Computed values

Q: What does MACE-MPA-0+D3(BJ) (machine-learned potential) give for KMg₄Sb₃ in R3̄m, No. 166 (+2% biaxial strain parallel to (0001)) (remark: without LO-TO splitting)?
A: The highest-frequency Γ mode without LO–TO splitting is 288 cm-1.

Q: What does r2SCAN meta-GGA give for LiScC in F4̄3m, No. 216?
A: The cell volume per atom is 12.5 Å³/atom.

Task: estimate the DFT (PBEsol) result for Be2Zr in P6/mmm.
Answer: product of resistivity and electron mean free path in the ab plane 12.70 10⁻¹⁶ Ω m² and ρλ along the c-axis 6.774 10⁻¹⁶ Ω m²

Q: What does PET-OMat-S (machine-learned potential) give for AgYPd₂ in P4/mmm, No. 123?
A: The lowest q = 0 optical phonon frequency ν_opt (minus sign if imaginary) is 99.94 cm-1.

Q: What does DSH give for CaZrF₆ in C2/m, No. 12 (with the lattice vectors of CaTiF₆)?
A: The calculated E_g (direct) is 14.00 eV.

Q: What does MS0 give for RaSrMgMoO₆ in F4̄3m, No. 216 (with the lattice vectors of BaSrMgMoO₆)?
A: The calculated electronic band gap is 2.47 eV.

Q: What does DFT (PBEsol) give for SrMgLa₂ in Fm3̄m, No. 225?
A: The cell volume per atom is 34.7 Å³/atom.

Q: What does DFT (PBEsol) give for YGeNO2 in Imma (remark: without LO-TO splitting)?
A: The highest-frequency Γ mode without LO–TO splitting is 767 cm-1.

Task: estimate the DFT (PBEsol) result for ZnIn₂TiO₆ in R3, No. 146 (uniaxial [0001] strain of -4.5%, laterally clamped).
Answer: total energy per atom referenced to zero strain 14.14 meV/atom and σ (uniaxial, tension positive) -9.177 GPa

Task: estimate the DFT (PBEsol) result for Rh₅Ni in P4/mmm, No. 123 (uniaxially strained by +2% along [001]).
Answer: cell volume per atom 13.1 Å³/atom

Q: What does MACE-MPA-0 (machine-learned potential) give for AuCd-type MoIr (uniaxially strained by -3% along [001])?
A: The cell volume per atom is 14.7 Å³/atom.
When unstrained MoIr (Pmma) is measured, the volume is 14.64 Å³/atom (diffraction).

Q: What does DFT (PBEsol) give for Ta4CoSi in I422 (+1.6% uniaxial strain along [110], other dimensions held)?
A: The average DOS within approximately ±0.2 eV of the Fermi level is 0.911 states/eV per atom, the total energy per atom referenced to zero strain is 4.809 meV/atom and the σ (uniaxial, tension positive) is 6.020 GPa.